DFT results

compound & symmetry & case & measured & functional & remark & volume [Å^3/atom] \\
\hline
rhombohedral Ag$_3$AuSeTe & R3, rhombohedral & (0001) plane strained biaxially by -1.6% & - & HSE06 & - & 23.8 \\
orthorhombic Ir$_2$Pt & Immm, orthorhombic & - & - & PBEsol & - & 14.4 \\
tetragonal CoMn$_3$Sn$_8$ & P422, tetragonal & - & - & PBEsol & doubtful & 18.5 \\
orthorhombic O$_4$Rb$_2$SbTl & Imm2, orthorhombic & - & - & LDA & - & 20.9 \\
cubic rhodium aluminide & P2$_1$3, cubic & - & - & HSE06 & - & 13.6 \\
orthorhombic RuTa$_2$W$_2$ & Fmmm, orthorhombic & - & - & HSE06 & - & 16.1 \\
tetragonal CaMgSe$_2$ & P$\bar{4}$m2, tetragonal & - & - & PBEsol & - & 30.1 \\
tetragonal H$_4$KNa$_3$Pt$_2$ & P$\bar{4}$m2, tetragonal & - & - & WC & - & 18.3 \\
tetragonal CdHgS$_2$ & P$\bar{4}$m2, tetragonal & - & - & AM05 & - & 25.6 \\
Na2InScS4 & P-3m1 & - & - & PBEsol & - & 20.4 \\
S & Cmme & - & S (Fddd): volume = 25.52 Å³/atom (diffraction) & LDA & doubtful: it relaxed to a cell whose proportions differ from the given one's by over 8% & 21.6 \\
orthorhombic Au$_2$Nb$_3$Ta$_5$ & Amm2, orthorhombic & - & - & PBEsol & - & 17.4 \\
orthorhombic Mg$_2$STe$_3$Zn$_2$ & Pmm2, orthorhombic & - & - & PBEsol+U & - & 27.5 \\
cubic PRuV & F$\bar{4}$3m, cubic & - & - & r2SCAN & - & 14.7 \\
trigonal zirconium molybdate & P$\bar{3}$m1, trigonal & - & ZrMo2O8 (C2/c): volume = 13.00 Å³/atom (diffraction) & PET-OMat-S+D3(BJ) (machine-learned potential) & - & 16.6 \\
cubic In$_3$MgO & Pm$\bar{3}$m, cubic & - & - & PBEsol & - & 21.9 \\
tetragonal As$_2$B$_3$Sb & P$\bar{4}$m2, tetragonal & - & - & LDA & - & 14.9 \\
β-dimolybdenum nitride & - & - & volume = 11.76 Å³/atom (diffraction) & PET-OMat-S (machine-learned potential) & - & 12.1 \\
trigonal AsGa$_3$InP$_3$ & P3m1, trigonal & - & - & r2SCAN & - & 22.2 \\
trigonal HfPt$_2$SSe$_5$ & P3m1, trigonal & - & - & r2SCAN+rVV10 & - & 22.2 \\
rhombohedral BLa$_2$ & R$\bar{3}$m, rhombohedral & - & - & r2SCAN & - & 30.8 \\
cubic CoLa$_3$Sn & Pm$\bar{3}$m, cubic & (111) plane strained biaxially by +1.6% & - & HSE06 & - & 30.1 \\
HfRuCoZn & F-43m & - & - & HSE06 & - & 14.3 \\
cubic AlBa$_2$BiO$_6$ & Fm$\bar{3}$m, cubic & - & - & HSE06 & - & 13.3 \\
orthorhombic IrV & - & uniaxial [010] strain of +1.2% & unstrained IrV (Cmmm): volume = 13.67 Å³/atom (diffraction) & HSE06 & - & 13.5 \\
InO & I4/mmm & - & - & PBEsol & - & 18.0 \\
cubic AlIrLiTa & F$\bar{4}$3m, cubic & - & - & r2SCAN+D3(BJ) & - & 14.2 \\
cubic OPtSc$_3$ & Pm$\bar{3}$m, cubic & - & - & MACE-MPA-0 (machine-learned potential) & - & 16.5 \\
trigonal Al$_4$AsSb$_3$ & P3m1, trigonal & - & - & LDA & - & 26.8 \\
orthorhombic AlAs$_2$Ga$_4$Sb$_3$ & Imm2, orthorhombic & - & - & HISS & - & 25.9 \\
orthorhombic In$_2$NP & Pmc2$_1$, orthorhombic & - & - & MACE-MPA-0 (machine-learned potential) & - & 20.5 \\
MgBi2F12 & P-1 & - & - & LDA & - & 12.3 \\